Calculated properties

At the r²SCANh level, CdNiMn2O6 (R3) shows a theoretical E_gap of 3.16 eV.

According to HSE06 hybrid DFT, Bi1 La1 O1 Se2 (R-3m, no. 166) has a theoretical E_gap of 1.69 eV.

In the lab, MgZn3O4 (alloy, P63mc) shows a band gap of 3.83 eV (film, optical absorption). At the DD-r²SCANH with spin-orbit coupling level, MgZn3O4 (Pm-3m) shows a theoretical E_gap of 4.06 eV.

At the HSE06 hybrid DFT level, Br1 Nb1 O2 (Pnma, no. 62) shows a theoretical E_gap of 2.72 eV.

According to HSE06+D3, Ga1 Hg2 Li1 S4 (I-42m, no. 121) has a theoretical E_gap of 2.09 eV.

At the HSE06 hybrid DFT level, BaMg4SnBi2 (R-3m) shows a theoretical E_gap of 0.72 eV.

According to HSE06 hybrid DFT, Al1 As2 K1 Mg1 (Cccm, no. 66) has a theoretical E_gap of 2.10 eV.

At the HSE06 hybrid DFT level, Bi1 Sb1 Zn1 (P41212, no. 92) shows a theoretical E_gap of 0.74 eV.

At the HSE06 hybrid DFT level, Cu1 K1 Se2 Te2 (P212121, no. 19) shows a theoretical E_gap of 1.42 eV.

At the HSE06 hybrid DFT level, Ge1 Pb1 Se1 Te1 (Pmn21, no. 31) shows a theoretical E_gap of 0.91 eV.

At the r²SCAN+U level, Bi2FeInO6 (R3) shows a theoretical E_gap of 2.61 eV.

According to r²SCAN+U+rVV10, F13 O2 V3 (P21/m, no. 11) has a theoretical E_gap of 0.99 eV.